Sn4S3SeTe4 in P3m1 | DFT-r2SCAN (remark: doubtful: the average over energy may be far from the value at the Fermi level itself, and can even change the other way) | density of states N(E) averaged over approximately E_F ± 0.4 eV 0.317 states/eV per atom
TiSiC2 in P63mc | AM05 | V/N 12 Å³ per atom
fcc Ca in Fm-3m, at 4 gigapascals | MACE-MPA-0 (machine-learned potential) | V/N 35 Å³ per atom; vs expt.: Ca (Fm-3m) at ambient pressure: volume 43.34 Å³/atom (diffraction)
AlWMo2 in P2/m, (100) biaxial strain, ε = -1.6% | EAM (force field) | E_strained − E_unstrained 8.926 meV per atom | average in-plane normal stress (+ tensile, − compressive) -5.512 GPa
MgScGaC2 in P-4m2 | GW (G0W0 from PBE) | theoretical bandgap energy 0.9 eV
ordered Cd0.5Zn0.5S0.5Se0.5 in P3m1 | RPBE | ΔE_f -0.6 eV/atom
AlGa2N3 in Imm2, (001) biaxial strain, ε = +1.5% | DFT-PBEsol | longest Ga–neighbour distance in the first coordination sphere 1.964 angstrom | relative change in the (001) interplanar spacing -1.690 %
ordered Cd0.75Zn0.25Se in P-43m | PET-MAD-S 1.6 (machine-learned potential) | lowest zone-center optical phonon frequency (negative if imaginary) 42.59 cm⁻¹
In2GaAs3 in Imm2, sheared by +4.5% between the [001] and [100] axes | HSEsol (remark: doubtful: the gap is so narrow that the bands may be crossed or inverted) | theoretical lowest direct bandgap 0.043 eV
double perovskite Cs2AgSbBr6 | DFT (LDA) | electron effective mass 0.26 m₀
AgCuIn2 in Pmm2, at 8 gigapascals | DFT-r2SCAN | longest In–neighbour distance in the first coordination sphere 3.172 angstrom | relative volume change -9.003 %
Al2NP in R3m, (0001) biaxial strain, ε = +1.5% | DFT (LDA) | theoretical bandgap energy 0.0 eV
TaNb in Pm-3m, at 4 GPa | PET-OMat-S (machine-learned potential) | incompressibility 193 GPa
NaBeSb in P63/mmc, (0001) biaxial strain, ε = -0.8% | SevenNet-0+D3(BJ) (machine-learned potential) | V/N 22 Å³ per atom; vs expt.: unstrained NaBeSb (P63/mmc): volume 23.10 Å³/atom (diffraction)
MgTi4O8 in R-3m, +0.8% biaxial strain in the (0001) plane | MACE-MPA-0 (machine-learned potential) | E_strained − E_unstrained 1.409 meV per atom | average in-plane normal stress (+ tensile, − compressive) 2.399 GPa
HfPtSi in Pnma | PET-OMat-S+D3(BJ) (machine-learned potential) (remark: without LO-TO splitting) | highest optical phonon frequency at Γ 401 cm⁻¹
Fe3CoNi2 in P3m1 | DFT-PBEsol | magnetic moment per atom 1.4 μB per atom
Ni in Fm-3m | DFT-PBE | density of states N(E) averaged over approximately E_F ± 0.2 eV 1.694 states/eV per atom | mean carrier speed at the Fermi energy 2.796 10⁵ m/s | DOS spin polarization near E_F -79.91 % | VRH shear modulus G 94.54 GPa | Young's modulus (Voigt–Reuss–Hill average) 244.3 GPa | elastic stiffness c11 274.9 GPa; vs expt.: shear modulus 76 GPa (typical value), Young's modulus 207 GPa (fcc, average), C11 261 GPa
TaSiC2 in P3m1 | DFT-PBEsol | V/N 12 Å³ per atom
KZnCO3F in P-6m2 | PBE+D3 | V/N 13 Å³ per atom; vs expt.: KZnCO3F (P-6c2): volume 13.02 Å³/atom (293 K, diffraction)
AuTlS2 in P3m1 | DFT-HSE06 | theoretical bandgap energy 0.0 eV
GaB3As2Sb2 in P3m1, -1.6% uniaxial deformation along [0001] | DFT-PBEsol | theoretical bandgap energy 0.0 eV
cubic Y2O3 in Ia-3 | DFT-r2SCAN | lattice parameter a 10.61 angstrom | ρ 5.021 g/cm^3 | avg. NN distance r_NN 2.251 angstrom | smallest first-neighbour distance of yttrium 2.248 angstrom | longest Y–neighbour distance in the first coordination sphere 2.336 angstrom; vs expt.: a = 10.621 Å (cubic), density 5.01 g/cm³ (theoretical density)
1T-TiSe2 in P-3m1, at 6 gigapascals | rev-vdW-DF2 | lowest zone-center optical phonon frequency (negative if imaginary) 147.9 cm⁻¹
ZrIrSi2 in Pmn21 | PET-OMat-S (machine-learned potential) (remark: without LO-TO splitting) | highest optical phonon frequency at Γ 369 cm⁻¹
ordered Ga0.75Al0.25P0.5As0.5 in Amm2, +2.4% [010] uniaxial strain, lateral dimensions fixed | DFT-PBE | E_strained − E_unstrained 4.875 meV per atom | uniaxial tensile stress (negative in compression) 3.100 GPa
ZrO2 in P42/nmc, (110) biaxial strain, ε = +1% | DFT-PBEsol | static ε_r 62; vs expt.: unstrained ZrO2 (tetragonal, P42/nmc): static permittivity 26 (ceramic, 298 K, at 100 kHz)
Pt2Mo-type VNi2, (010) biaxial strain, ε = +1.5% | DFT-PBEsol | longest Ni–neighbour distance in the first coordination sphere 2.545 angstrom | relative change in the (010) interplanar spacing -1.994 %
Y5AlN6 in P-6m2 | DFT (LDA) | theoretical lowest direct bandgap 0.975 eV
ordered Mg0.25Cd0.5Zn0.25O in Pm, (001) biaxial strain, ε = +2.4% | DFT-PBEsol | E_strained − E_unstrained 4.714 meV per atom | average in-plane normal stress (+ tensile, − compressive) 2.527 GPa
Li2CuAlAs2 in R3m, at 10 gigapascals | DFT-PBEsol | V/N 15 Å³ per atom
ordered In0.5Ga0.5Sb in P3m1 | PET-OMAD-S (machine-learned potential) | lowest zone-center optical phonon frequency (negative if imaginary) 28.22 cm⁻¹